r²SCAN+rVV10 run on Nb1 S8 Se2 Sn4 (P3m1, No. 156) finished: average DOS within approximately ±0.4 eV of the Fermi level = 0.153 states/eV per atom
vdW-DF run on S (P2_1/c, No. 14), at a pressure of 8 GPa finished: harmonic mean of the directional hole effective masses = 0.998 mₑ
HSE06 run on RbPbCl3 (R-3c) finished: theoretical density = 3.797 g/cm^3, mean nearest-neighbor separation = 2.962 Å, lattice parameter along the a axis = 7.977 Å, cell parameter along the c axis = 19.00 Å, ⟨d⟩ from the Cl site to its 2 NNs = 2.879 Å
r2SCAN run on Cu1 V3 (Pm-3m, No. 221) finished: theoretical density = 6.954 g/cm^3, mean nearest-neighbor separation = 2.634 Å, lattice parameter along the a axis = 3.725 Å, ⟨d⟩ from the Cu site to its 12 NNs = 2.634 Å
SevenNet-0 (machine-learned potential) run on Fe2Mo (P63/mmc) finished: E_form = -0.12 eV/atom
PBEsol run on Ga1 Ni1 Zr1 (P6_3/mmc, No. 194) finished: average DOS within approximately ±0.2 eV of the Fermi level = 0.901 states/eV per atom, GH = 51.96 GPa, Young's modulus (Voigt–Reuss–Hill average) = 138.8 GPa, elastic modulus C11 = 250.4 GPa, elastic modulus C12 = 118.5 GPa, elastic modulus C13 = 122.0 GPa
r2SCAN run on ordered Sn0.5Ge1.5Pb5 (R3m, No. 160) finished: theoretical density = 7.715 g/cm^3, mean nearest-neighbor separation = 2.834 Å, lattice parameter along the a axis = 4.668 Å, cell parameter along the c axis = 82.40 Å, ⟨d⟩ from the Pb site to its 4 NNs = 2.927 Å
rev-vdW-DF2 run on ordered In0.5Al0.5P (P-4m2, No. 115), +3% [001] uniaxial strain finished: calculated E_gap = 1.46 eV [experiment: In0.5Al0.5P (alloy, F-43m): smallest direct gap 2.61 eV (film, 6e+17 carriers per cm³, p-type cladding layer in laser structure, photoreflectance)]
SevenNet-l3i5 (machine-learned potential) run on Cd4 S3 Se3 Zn2 (C2/m, No. 12) finished: E_form = -0.47 eV/atom
MACE-MPA-0 (machine-learned potential) run on Fe1 Ge2 Sc2 Sn4 (I4/mmm, No. 139) finished: cell volume per atom = 21.7 Å^3/atom
HSE06+D3 run on C3H12GaN (R3m, No. 160), at a pressure of 4 GPa finished: lowest optical-branch frequency at the BZ center (negative for an imaginary mode) = -198.3 cm⁻¹
EAM (force field) run on Fe4Ni5Pt (Amm2) (remark: without LO-TO splitting) finished: highest Γ-point phonon frequency = 300 cm⁻¹
PET-OMat-S (machine-learned potential) run on Zr3Ta2AlC2 (P3m1) finished: E_form = -0.50 eV/atom
PBEsol run on Ag2 Br6 Ru1 (R-3, No. 148) (remark: doubtful: it includes the strain energy of another functional's geometry) finished: E_form = -0.43 eV/atom
MACE-MPA-0 (machine-learned potential) run on Cu4 Pt1 U1 (F-43m, No. 216) finished: polycrystalline P-wave velocity = 4.079 km/s, polycrystalline shear wave velocity = 2.119 km/s, Debye temperature derived from elastic moduli = 288.3 K
PBEsol run on Pb2GeO4 (Pnma), on the lattice of Pb2SiO4 finished: effective mass of electrons = 0.46 mₑ
HSEsol run on Co2 Cu3 (R-3m, No. 166) finished: cell volume per atom = 11.4 Å^3/atom
SevenNet-l3i5 (machine-learned potential) run on ordered Al0.5In0.5CrO4 (P-3m1, No. 164) (remark: without LO-TO splitting) finished: highest Γ-point phonon frequency = 996 cm⁻¹
HSE06+BSE run on O5 Ta2 (C2/m, No. 12), at a pressure of 6 GPa finished: 589 nm reflectivity = 16.24 %, 589 nm refractive index = 2.350 [experiment: O5 Ta2 (phase not stated) at ambient pressure: refractive index 2.28 (at 400 nm)]
r2SCAN run on Fe1 Mn1 Ti2 (P4/mmm, No. 123), P4/mmm configuration, 67% heteroatomic pairs (remark: doubtful) finished: cell volume per atom = 13.0 Å^3/atom
PBE+U run on Eu1 Ge4 Hf3 Mn4 (Pm, No. 6) finished: E_form = -0.36 eV/atom
rev-vdW-DF2 run on Br1 I1 Mg1 (P6_3mc, No. 186), at a pressure of 4 GPa finished: theoretical density = 4.805 g/cm^3, mean nearest-neighbor separation = 2.719 Å, ⟨d⟩ from the Mg site to its 6 NNs = 2.746 Å
PBEsol+SOC run on Cr1 K1 Se2 (R-3m, No. 166) finished: largest single-site spin moment (m_max) = 2.989 μB, maximum absolute local orbital moment = 0.003 μB
r2SCAN run on Mn1 N1 Rh1 Sr2 (P4/mmm, No. 123) finished: net magnetization = 0.90 Bohr magnetons per atom
HSE06 run on Au1 Mg1 Sb1 (F-43m, No. 216) finished: cell volume per atom = 22.5 Å^3/atom
HSE06 run on Ca1 In2 Te4 (I422, No. 97) finished: calculated lowest direct bandgap = 1.696 eV, harmonic mean of the directional hole effective masses = 0.275 mₑ
HSE06 run on beta-Li3TaO4 (C2/c), at 2.5 GPa finished: calculated E_gap = 6.13 eV [experiment: Li3TaO4 (C2/c) at ambient pressure: smallest direct gap 4.85 eV (diffuse reflectance)]
r2SCAN run on F6 In1 Ni1 Tl1 (P312, No. 149) (remark: doubtful: two programs disagree under PBEsol) finished: mean nearest-neighbor separation = 2.106 Å, ⟨d⟩ from the In site to its 6 NNs = 2.095 Å
SCAN run on Au4 Pd1 Y1 (F-43m, No. 216) finished: average DOS within approximately ±0.2 eV of the Fermi level = 0.525 states/eV per atom
r2SCAN run on TiPt2Al (P4/mmm), -2% biaxial strain in the (001) plane finished: lattice parameter along the a axis = 2.795 Å, cell parameter along the c axis = 7.447 Å, theoretical density = 13.28 g/cm^3, mean nearest-neighbor separation = 2.669 Å, shortest Al–neighbor distance in the first coordination shell = 2.627 Å, longest Al bond length in the first coordination shell = 2.795 Å
PET-OMat-S (machine-learned potential) run on RbCrSe2 (R-3m) finished: elastic modulus C44 = 25.04 GPa, Voigt-Reuss-Hill Poisson ratio ν_VRH = 0.251, polycrystalline P-wave velocity = 4.023 km/s, polycrystalline shear wave velocity = 2.319 km/s, Debye temperature derived from elastic moduli = 261.1 K
rev-vdW-DF2 run on Br3 Ge1 (R-3, No. 148) finished: calculated lowest direct bandgap = 2.466 eV